Calculated properties

Experiment gives La2Cu2O5 (Pbam) a volume of 12.52 Å³/atom (296 K, diffraction). Within DFT-r2SCAN, monoclinic lanthanum copper oxide La2Cu2O5 (C2/m) is found to have a volume of 14.0 Å³/atom.